DFT results

Within PBEsol, Sn2SeTe (R-3m) is found to have a density of 6.444 g/cm³, a mean distance to the nearest neighbour of 3.040 Å, a lattice constant a of 4.331 Å, a lattice constant c of 42.25 Å and a mean distance from the Sn site to its 6 nearest neighbours of 3.060 Å.

Within HSE06, CuHg2AlS4 (I-42m) is found to have a density of 5.829 g/cm³, a mean distance to the nearest neighbour of 2.355 Å, a lattice constant a of 5.597 Å, a lattice constant c of 11.27 Å and a mean distance from the Cu site to its 4 nearest neighbours of 2.368 Å.

In the lab, Au2 La1 Si2 (I4/mmm) shows a = 4.337, c = 10.18 Å (diffraction). Within r²SCAN, tetragonal Au2 La1 Si2 (I4/mmm) is found to have a density of 9.989 g/cm³, a mean distance to the nearest neighbour of 2.641 Å, a lattice constant a of 4.371 Å, a lattice constant c of 10.25 Å and a mean distance from the Si site to its 5 nearest neighbours of 2.541 Å.

Within r²SCAN, monoclinic Br3 Cl3 Cs2 Te1 (Cm) is found to have a density of 3.852 g/cm³, a mean distance to the nearest neighbour of 2.894 Å, a lattice constant a of 10.77 Å, a lattice constant b of 10.88 Å, a lattice constant c of 7.654 Å and a β of the conventional cell of 134.7 °.